DFT results

1. ZnCl2, sheet, -2% biaxial strain in its plane: PBE electron affinity (EA) 3.17 eV
2. HfCoGe2Si2 [R3m, rhombohedral]: MACE-MPA-0 (machine-learned potential) V/N 16.2 Å3/atom
3. NbAl2 [I4/mmm, tetragonal]: LDA near-Fermi-level density of states (DOS, window half-width ≈ 0.2 eV) 0.738 states/eV per atom, ⟨vF⟩ 4.382 10⁵ m/s
4. ScAlN2 [C2/m, monoclinic], ε_biax = -1.6% in the (010) plane: PBEsol static relative permittivity 35.1
5. CdZnSSe [P3m1, trigonal]: HSE06@PBE calculated VBM–CBM gap 1.42 eV [expt.: Cd0.5Zn0.5S0.5Se0.5 (wurtzite, P63mc): band gap 2.43 eV (film, 300 K, optical transmission)]
6. MgI2O6 [P2_1, monoclinic], [010]–[001] shear strain: +6.75%: PBE avg. NN distance rNN 1.859 Å, shortest Mg–neighbor distance in the first coordination shell 2.022 Å, longest Mg bond length in the first coordination shell 2.205 Å
7. MnFe4Ni5 [P2/m, monoclinic]: r2SCAN+rVV10 magnetic moment per atom 1.79 μB/atom
8. Cs2PbSnI6 [P4/m, tetragonal]: r²SCAN calculated Eg (direct) 0.993 eV [expt.: Cs2PbSnI6 (alloy, Pnma): band gap 1.35 eV (film, optical absorption onset)]
9. NaMgAs [P4/nmm, tetragonal], ε_biax = -0.75% in the (001) plane: PBE0 calculated VBM–CBM gap 2.47 eV
10. wolframite-type magnesium tungstate, ε_biax = -3% in the (010) plane: MACE-MPA-0+D3(BJ) (machine-learned potential) ΔE vs. the undeformed cell 16.74 meV per atom, avg. in-plane stress (+ = tension) -8.187 GPa
11. AlGaP2 [P-4m2, tetragonal], -2.25% strain along [110], no Poisson relaxation: PBE lowest zone-center optical phonon frequency (negative if imaginary) 118.8 1/cm
12. LiAu6Cd [P4/mmm, tetragonal], [110]–[001] shear strain: +4.5%: PBEsol ΔE vs. the undeformed cell 3.266 meV per atom, shear stress σs 1.423 GPa